Simulation summary

Calculations on TaS (space group I41md) with HSE03 yield an atomic volume of 15 Å^3/atom.
Calculations on SrCsH$_{2}$F (space group P4/mmm) (under biaxial strain of +3% in the (001) plane) with r2SCAN yield a calculated bandgap energy of 3.3 eV.
With HSE06, we obtain for TiPdGe (space group P-62m) (+1% uniaxial strain along [11-20]) an atomic volume of 15 Å^3/atom. In experiments on unstrained TiPdGe (P-62m), the volume is 15.52 Å³/atom (293 K, diffraction).
With AM05, we obtain for CdAg$_{2}$GeS$_{2}$Te$_{2}$ (space group C2) (remark: doubtful: it includes the strain energy of another functional's geometry) a ΔH$_{f}$ of -0.2 eV per atom.
Calculations on RuOs$_{3}$Se$_{8}$ (space group R$\bar{3}$) with LDA (remark: doubtful: it includes the strain energy of another functional's geometry) yield a mixing energy relative to RuSe$_{2}$ and OsSe$_{2}$ in the Pa$\bar{3}$ structure of -0.905 meV atom⁻¹.
Calculations on Rb3KI4 (space group Cmmm) (-1% biaxial strain in the (001) plane) with MACE-MPA-0 (machine-learned potential) yield an atomic volume of 50 Å^3/atom.
Calculations on L12 MnNi3 (space group Pm-3m) (+1.6% biaxial strain in the (001) plane) with HSE06 yield a net magnetization of 1.5 μ_B/atom. Experimentally, unstrained MnNi3 (Cu3Au type, Pm-3m) has a saturation moment per atom of 1.1 μB (0 K, ordered state).
With r2SCAN, we obtain for Zn$_{2}$Cd$_{2}$MgSe$_{5}$ (space group I$\bar{4}$m2) a hole effective mass (harmonic mean over directions) of 0.348 mₑ.